- Rb5Li6B11O22 (C2): HSEsol ΔHf -2.48 eV per atom
- UB2 (P6/mmm): MS2 volume 10.7 Å³ per atom; vs measured: volume = 11.28 Å³/atom (diffraction)
- iridium(IV) sulfide (#62), at the r²SCAN equilibrium geometry: G0W0 and the Wannier-Mott model, for the lowest exciton, which may be dark or indirect (remark: estimated for the indirect exciton, with the direct one at 1.06 eV, and with the binding by the Wannier–Mott model) calculated optical gap 0.96 eV; vs measured: optical gap = 0.9 eV (298 K)
- zinc-blende ZnS (#216), at the r²SCAN equilibrium geometry: r²SCAN with independent particles and HSE06's gap, at 589 nm index of refraction 2.37, birefringence 0.000; vs measured: refractive index = 2.368 (β, cubic, single crystal, at 589 nm); ZnS (wurtzite, P63mc): size of the birefringence = 0.004 (single crystal, at 1400 nm)
- wurtzite aluminium nitride: OFR2 elastic constant C33 366 GPa, elastic constant C44 112 GPa, elastic constant C66 125 GPa; vs measured: C33 = 395 GPa (hexagonal, single crystal, 298 K), C44 = 118 GPa, C66 = 131 GPa (single crystal, ultrasonic pulse-echo)
- rock-salt lithium iodide: optB88-vdW G (polycrystalline average) 14.2 GPa, E (polycrystalline average) 35.0 GPa, polycrystalline Poisson's ratio ν 0.234, elastic constant C11 38.4 GPa, elastic constant C12 13.6 GPa, elastic constant C13 13.6 GPa; vs measured: shear modulus = 10.89 GPa (NaCl structure, polycrystal, 298 K, Voigt-Reuss-Hill average of single-crystal constants, from single-crystal elastic constants), Young's modulus = 27.45 GPa (NaCl structure, polycrystal, 298 K, Voigt-Reuss-Hill average of single-crystal constants, from single-crystal elastic constants), Poisson's ratio = 0.262 (NaCl structure, polycrystal, 298 K, Voigt-Reuss-Hill average of single-crystal constants, from single-crystal elastic constants), C11 = 28.5 GPa (rock salt, single crystal), C12 = 14.21 GPa (NaCl structure, single crystal, 298 K, adiabatic, ultrasonic)
- monoclinic lithium metazirconate (#15): HSE06+D3 calculated smallest direct gap 5.59 eV; vs measured: smallest direct gap = 5.5 eV (powder, UV-vis diffuse reflectance)
- full-Heusler LiPd2Ge: vdW-DF3-opt2 volume 13.7 Å³ per atom
- IrSe2 (Pnma): rev-vdW-DF2 a-axis lattice constant 21.131 Å, length of lattice vector b 3.782 Å, length of lattice vector c 5.988 Å; vs measured: a = 20.94, b = 3.74, c = 5.93 Å (diffraction, on the paper's own axes)
- 2-manganese tetraphosphide: PBE0 ΔHf -0.16 eV per atom
- wulfenite (PbMoO4) (I41/a), on the r2SCAN+D4 structure: r2SCAN meta-GGA (remark: of the electrons alone, at long wavelengths) index of refraction 2.21, birefringence 0.0846; vs measured: refractive index = 2.4 (wulfenite, at 589 nm), size of the birefringence = 0.122 (wulfenite, at 589 nm)
- tin tetrafluoride (#139): PET-OMATPES (a learned potential that was trained on r²SCAN), at its own relaxed structure and not DFT's volume 12.9 Å³ per atom; vs measured: volume = 13.01 Å³/atom (diffraction)